* Na2Sb2TeSe3 [P1]: DFT (PBEsol) (remark: doubtful) hole effective mass (harmonic mean over directions) 0.245 m_0
* ordered Hg0.25Zn0.75S [No. 156]: DFT (r2SCAN) (remark: doubtful) mean high-frequency relative permittivity 6.131, n_∞ (orientational average) 2.476
* Ni3Pd3InSn [Pm]: PBEsol+DMFT maximum PM-phase persistent d-shell moment 0.259 Bohr magnetons, maximum short-time (τ = 0) d-shell moment 1.006 Bohr magnetons, quasiparticle mass enhancement 1.807
* NbPtSe2Te2 [No. 164]: r2SCAN+rVV10 ΔH_f -0.48 eV per atom
* potassium lanthanum manganese oxide KLa2MnO5 [No. 71], magnetic ordering: UUD: hybrid DFT (HSE06) net magnetic moment μ 0.15 μ_B/atom
* cadmium bromide CdBr2, two-dimensional crystal, uniaxial strain of +2% in the sheet plane, transverse to the shortest primitive vector: DFT (LDA) ionization potential (IP) 7.43 eV
* MnFeZn4 [Immm]: DFT (PBEsol) lowest zone-centre optic mode frequency (negative when imaginary) 30.66 cm⁻¹
* intermetallic TiNb2WCo2 [No. 107]: hybrid DFT (HSE06) near-Fermi-level density of states (DOS, window half-width ≈ 0.4 eV) 0.696 states/eV per atom
* α-CF4 [C2/c], at 3 GPa: HSE06+D3 mean atomic volume 10.9 Å3/atom [experiment: CF4 (C2/c) at ambient pressure: volume 13.32 Å³/atom (diffraction)]
* Kr [No. 225]: HSE06+D3 threshold energy for strong absorption (10 per micrometer) 9.207 eV, spectral reflectance at 589 nm 2.238 %, 589 nm refractive index 1.352, extinction coefficient k at 589 nm 0.000, 193 nm refractive index 1.429, extinction coefficient k at 193 nm 0.000 [experiment: Kr (solid, Fm-3m): refractive index 1.346 (at 546.1 nm, solid at the triple point)]
* intermetallic VCuCd2 [No. 123]: DFT (r2SCAN) near-Fermi-level density of states (DOS, window half-width ≈ 0.4 eV) 0.478 states/eV per atom, maximum atom-resolved spin moment 2.728 Bohr magnetons
* Mn5Ga3 [I4/mcm]: DFT (PBEsol) near-Fermi-level density of states (DOS, window half-width ≈ 0.4 eV) 0.855 states/eV per atom, near-E_F spin polarization 12.02 %, maximum atom-resolved spin moment 2.319 Bohr magnetons
* N2Se3O2 [C2/c]: rev-vdW-DF2 calculated energy band gap 0.00 eV
* Nb2MoS2Se4 [No. 156], under uniaxial strain of +1.2% in the [11-20] direction: rev-vdW-DF2 lattice parameter a 3.349 angstrom, lattice parameter c 19.55 angstrom, theoretical density 5.740 g/cm³, mean nearest-neighbour distance 2.540 angstrom, shortest S–neighbor distance in the first coordination shell 2.449 angstrom, longest S bond length in the first coordination shell 2.464 angstrom
* ordered SnS0.6Se1.2Te0.2 [No. 156]: rev-vdW-DF2 mean atomic volume 25.8 Å3/atom
* CoAl2 [Fm-3m]: SCAN+rVV10 ΔH_f -0.27 eV per atom
* lanthanum copper oxide La4CuO7 [No. 12], at p = 20 GPa: WC calculated energy band gap 0.00 eV
* Co2Nb3Ge4 [C2/m], on the lattice of Co2Hf3Ge4: BEEF-vdW net magnetic moment μ 0.12 μ_B/atom
* intermetallic Ni3Cu3Ga2 [No. 47]: DFT (PBEsol) mean atomic volume 11.4 Å3/atom
* scandium indium aluminum nitride Sc2In3AlN6 [No. 156]: PET-MAD-S 1.6 (machine-learned potential) lowest zone-centre optic mode frequency (negative when imaginary) 74.73 cm⁻¹
* SnSSe [Ima2]: PBEsol+D3 (remark: doubtful: it relaxed to a cell whose proportions differ from the given one's by over 8%) hole effective mass (harmonic mean over directions) 1.127 m_0
* sodium lithium zinc sulfide NaLiZnS2 [No. 156]: DFT (PBEsol) bulk elastic modulus 43 GPa
* intermetallic Sc2TiCu [No. 123]: DFT (LDA) calculated energy band gap 0.00 eV
* intermetallic Mn3Pt4In [No. 139]: DFT (r2SCAN) (remark: not the ground state; doubtful: it includes the strain energy of another functional's geometry) ΔH_f -0.65 eV per atom
* intermetallic V5CuOs4 [No. 123]: PET-OMat-S (machine-learned potential) mean atomic volume 13.6 Å3/atom
* C5H10N2Se2 [No. 15]: rVV10 bulk elastic modulus 15 GPa
* intermetallic W2Co2NiRh [No. 5], +0.8% biaxial strain parallel to (001): optB88-vdW near-Fermi-level density of states (DOS, window half-width ≈ 0.2 eV) 1.029 states/eV per atom
* ScAl6BSb8 [No. 156]: SevenNet-l3i5 (machine-learned potential) lowest zone-centre optic mode frequency (negative when imaginary) 16.40 cm⁻¹
* 4H hexagonal Ag, under uniaxial strain of -1% in the [0001] direction: DFT (r2SCAN) (remark: doubtful: the k-mesh, or the interpolation on it, may be too coarse) ΔE vs. the undeformed cell 0.602 meV per atom, uniaxial stress (+ tensile, − compressive) -1.332 GPa
* sodium yttrium silver chloride NaYAg2Cl6 [No. 146], at p = 6 GPa: hybrid DFT (HSE06) mean atomic volume 22.4 Å3/atom
* intermetallic CoNi3Fe4 [No. 160]: MACE-MPA-0 (machine-learned potential) Voigt–Reuss–Hill shear modulus 46.03 GPa, modulus of elasticity (Hill average) 125.9 GPa, elastic tensor component C11 257.4 GPa, elastic tensor component C12 113.7 GPa, elastic tensor component C13 94.63 GPa, elastic tensor component C33 304.3 GPa
* Pd3Sb2Sn3 [No. 166]: hybrid DFT (HSE06) mean atomic volume 21.6 Å3/atom